DFT results

MgZn2Se3 (space group I-4m2) by SevenNet-l3i5 (machine-learned potential) → cell volume per atom 24.8 A^3/atom
TiBa2GeO6 (space group P4/mmm) by LDA → cell volume per atom 12.0 A^3/atom
ordered Sn2CdS0.5Te2.5 (space group P3m1) by r2SCAN → cell volume per atom 29.5 A^3/atom
SnPbSeTe (space group P4mm) by PBEsol → cell volume per atom 30.0 A^3/atom
cubic antiperovskite Ca3GeO (space group Pm-3m), at 3 GPa by PBEsol+D3(BJ) → cell volume per atom 18.8 A^3/atom [measured: Ca3GeO (Pm-3m) at ambient pressure: volume = 21.14 Å³/atom (diffraction)]
TiAl2BaO6 (space group R-3) by vdW-DF2 → cell volume per atom 14.5 A^3/atom
Pd2InTe (space group P-6m2) by BLYP → cell volume per atom 23.1 A^3/atom
Pb5SnSe6 (space group C2/m) by PBEsol → cell volume per atom 27.9 A^3/atom
CoPtGa8 (space group Cmmm) by r2SCAN → cell volume per atom 17.7 A^3/atom
LiY2Cu2 (space group P4/mbm), at 2 GPa by PBEsol → cell volume per atom 19.9 A^3/atom
Ti2SiAsTe2 (space group P-4m2) by BEEF-vdW → cell volume per atom 21.8 A^3/atom
Sn2CoNiSr (space group P4/nmm), +1% biaxial strain in the (001) plane by PBEsol → cell volume per atom 20.3 A^3/atom
Hf2Ca2S3O3 (space group Fmm2) by PET-OMat-S (machine-learned potential) → cell volume per atom 17.9 A^3/atom
ordered Sn0.25Si0.75O2 (space group Immm) by MACE-MPA-0 (machine-learned potential) → cell volume per atom 9.2 A^3/atom
RhLiCs2F6 (space group Fm-3m) by optB88-vdW → cell volume per atom 15.7 A^3/atom
Al4MgY (space group F-43m) by r2SCAN → cell volume per atom 19.4 A^3/atom
Ni2PtCoSi5 (space group Imm2) by PET-OMat-S (machine-learned potential) → cell volume per atom 13.6 A^3/atom
GaFe5Ti4 (space group P4/mmm) by PBEsol → cell volume per atom 12.2 A^3/atom
BAl4AsSb4 (space group Imm2) by r2SCAN → cell volume per atom 25.9 A^3/atom
Ca2HfFeO6 (space group Fm-3m) by PBEsol → cell volume per atom 11.5 A^3/atom
AlBN2 (space group P-6m2) by rev-vdW-DF2 → cell volume per atom 12.4 A^3/atom
Ta3TiSi2C6 (space group P3m1) by r2SCAN → cell volume per atom 12.7 A^3/atom
ZnNiY2 (space group P21/m) by MACE-MPA-0 (machine-learned potential) → cell volume per atom 21.7 A^3/atom
C9H9ClO3 (space group P21), at 1 GPa by r2SCAN+D3(BJ) → cell volume per atom 9.2 A^3/atom [measured: C9H9ClO3 (P21) at ambient pressure: volume = 10.29 Å³/atom (122 K, diffraction)]
RuGa2 (space group P4/mmm) by HSE06 → cell volume per atom 16.7 A^3/atom
ordered Al0.5Ga0.5N (space group P3m1), P3m1 order with 12% unlike pairs by PET-MAD-S 1.6+D3(BJ) (machine-learned potential) → cell volume per atom 10.8 A^3/atom
2H-GaAgO2 by r2SCAN → cell volume per atom 12.0 A^3/atom [measured: GaAgO2 (Pna21): volume = 13.59 Å³/atom (293 K, diffraction)]
C48H26N20 (space group P-1) by rVV10 → cell volume per atom 10.6 A^3/atom [measured: volume = 10.90 Å³/atom (200 K, diffraction)]
AlIr7 (space group Fm-3m) by PET-MAD-S 1.6 (machine-learned potential) → cell volume per atom 14.1 A^3/atom
Al2CuO4 spinel, -0.5% uniaxial strain along [001] by CHGNet 0.3.0 (machine-learned potential) → cell volume per atom 9.7 A^3/atom [measured: unstrained Al2CuO4 (Fd-3m): volume = 9.33 Å³/atom (diffraction)]
Bi2Sr3 (space group R-3c) by HSEsol → cell volume per atom 44.9 A^3/atom
WCu2Zn (space group P4/mmm) by LDA → cell volume per atom 12.5 A^3/atom